DFT results

According to PBE0, monoclinic ordered GaP₀.₂₅As₀.₇₅ [Pc, No. 7] ((010) plane strained biaxially by +3%) has a calculated minimum direct energy gap of 1.795 eV. When GaP0.25As0.75 (alloy, F-43m) is measured, the band gap is 1.72 eV (film, photoluminescence).
According to DFT (PBE), tetragonal In₃PSb₂ [I4/mmm, No. 139] has a cell volume per atom of 26.6 Å^3/atom.
At the PET-OMAD-S (machine-learned potential) level, hexagonal VTa₂N₃ [P6̄, No. 174] shows an elastic constant C44 of 189.9 GPa.
At the PBE0@PBE level, tetragonal CdBaAsF [P4/nmm, No. 129] ([001] axis strained by +3%, remaining dimensions unchanged) shows a calculated minimum direct energy gap of 2.453 eV.